ordered Hg<sub>0.5</sub>Zn<sub>0.5</sub>Te in R3m (+3% isotropic strain within the (0001) plane) was studied in Stillinger-Weber (force field), where its V/N equals 32 Å³/atom.
Within BLYP, ordered PbS<sub>0.5</sub>Se<sub>0.5</sub> in P4/mmm (uniaxial strain ε = +3% along [001]) is found to have a strain-induced change in total energy of 7.018 meV atom⁻¹ and an applied uniaxial stress (σ > 0 for tension) of 2.341 GPa.
intermetallic Rh<sub>2</sub>CoPtAl<sub>4</sub> in P4/mmm was studied in r²SCAN, where its calculated density equals 8.989 g cm⁻³, its average nearest-neighbor distance equals 2.544 Å, its a equals 2.985 Å, its lattice parameter c equals 11.77 Å and its average Rh-site bond length (14 nearest neighbors) equals 2.750 Å.
Within PET-OMat-S (machine-learned potential), GaB<sub>5</sub>N<sub>5</sub>P in P3m1 is found to have a frequency of the lowest Γ-point optical mode (negative values denote imaginary frequencies) of 131.5 cm^-1.
the cesium iron sulfide CsFeS<sub>2</sub> in Immm (uniaxial strain ∥ [010]: +1.5%, transverse dimensions constant) was studied in r²SCAN, where its average nearest-neighbor distance equals 2.551 Å, its shortest S nearest-neighbour distance equals 2.229 Å and its longest center-to-vertex distance in the S coordination polyhedron equals 2.240 Å.
Within PET-MAD-S 1.6 (machine-learned potential), ordered Mg<sub>0.5</sub>Zn<sub>0.5</sub>O in P3m1 (+3% isotropic strain within the (0001) plane) is found to have a V/N of 12 Å³/atom.
PbZrO<sub>2</sub>I<sub>2</sub> in P4mm was studied in PBE, where its electron effective mass equals 0.84 m₀.
Within MACE-MPA-0 (machine-learned potential), BaAl2TiO6 in P4/mmm is found to have a V/N of 11 Å³/atom.
Within PBE, ZnSnPAs in R3m is found to have a formation energy from the elements of -0.1 eV atom⁻¹.
Within PBEsol, a two-dimensional structure of niobium molybdenum sulfide NbMoS<sub>4</sub> is found to have a formation energy from the elements of -1.0 eV atom⁻¹.
Within r²SCAN, the tantalum carbide Ta<sub>2</sub>C in R-3m is found to have a V/N of 14 Å³/atom. Experiment gives Ta2C (P-3m1) a volume of 13.77 Å³/atom (293 K, diffraction).
the hafnium ruthenium tungsten nitride HfRuWN<sub>3</sub> in I4mm was studied in r²SCAN+rVV10, where its electronic density of states near the Fermi level (within about 0.2 eV) equals 0.469 states/eV per atom.
ordered InGa<sub>0.5</sub>Al<sub>0.5</sub>S<sub>3</sub> in P-6m2 (P = 2 GPa) was studied in PBE, where its a equals 3.963 Å, its lattice parameter c equals 15.37 Å, its calculated density equals 4.120 g cm⁻³, its average nearest-neighbor distance equals 2.439 Å, its shortest Ga nearest-neighbour distance equals 2.288 Å and its longest center-to-vertex distance in the Ga coordination polyhedron equals 2.515 Å.
Mg3ZnO4 in R-3m was studied in PBEsol, where its computed band-gap energy equals 3.1 eV.
Within PBEsol+D3, ordered In<sub>0.4</sub>Ga<sub>0.2</sub>Al<sub>0.4</sub>Sb in R3m (remark: doubtful: it includes the strain energy of another functional's geometry) is found to have a formation energy from the elements of -0.1 eV atom⁻¹.
Zr2TiNiSi4 in Pm (-3% biaxial strain in the (010) plane, other dimensions held) was studied in PBEsol, where its electronic density of states near the Fermi level (within about 0.2 eV) equals 0.515 states/eV per atom, its strain-induced change in total energy equals 29.85 meV atom⁻¹ and its avg. in-plane stress (+ = tension) equals -10.63 GPa.